[PBE] Sr2HfTiO6 [I4/m], +2.25% biaxial strain in the (001) plane, other dimensions held: strain energy = 13.11 meV/atom, mean biaxial stress (tension positive) = 7.178 GPa
[PBE] trigonal ScInGaN₃ [No. 156], biaxial ε∥ = -2.4%, (10-10) plane: calculated band gap = 1.55 eV
[PBE] trigonal InGaN₂ [No. 156], biaxial ε∥ = +1.5%, (10-10) plane: frequency of the lowest Γ-point optical mode (negative values denote imaginary frequencies) = 104.3 cm-1
[r2SCAN] Au3TaS2Te2 [Cmm2]: CBM effective mass = 0.26 mₑ
[PET-OMat-S (machine-learned potential)] hexagonal CoRu₂Ni [No. 187]: B0 = 233 GPa
[PBE+D3(BJ)] SbBr3 [C2/m], -1.6% uniaxial strain along [100]: frequency of the lowest Γ-point optical mode (negative values denote imaginary frequencies) = 17.20 cm-1
[r2SCAN] rhombohedral Ge₂C₃ [No. 160], biaxial ε∥ = -2%, (0001) plane: calculated band gap = 0.00 eV
[TPSS] rutile GeO2 [P42/mnm], at 12 GPa (remark: without LO-TO splitting): highest Γ-point phonon frequency = 886 cm-1; vs experiment: GeO2 (rutile, P42/mnm) at ambient pressure: highest zone-centre phonon = 870 cm⁻¹ (single crystal, B2g, Raman)
[LDA] tetragonal Na₂CdF₂Cl₂ [No. 123]: calculated band gap = 2.81 eV
[PET-OMat-S+D3(BJ) (machine-learned potential)] rhombohedral bismuth selenide [No. 166]: volume per atom = 28.4 Å^3/atom; vs experiment: volume = 28.38 Å³/atom (diffraction)
[RPBE] cubic TaMnPtAl [No. 216]: E_f = -0.43 eV/atom
[GFN1-xTB (tight binding)] ZrSSe [C2/m], +1.5% uniaxial strain along [010], other dimensions held (remark: doubtful: it relaxed to a cell whose proportions differ from the given one's by over 8%): strain energy = 1.440 meV/atom, uniaxial stress (tension positive) = 1.319 GPa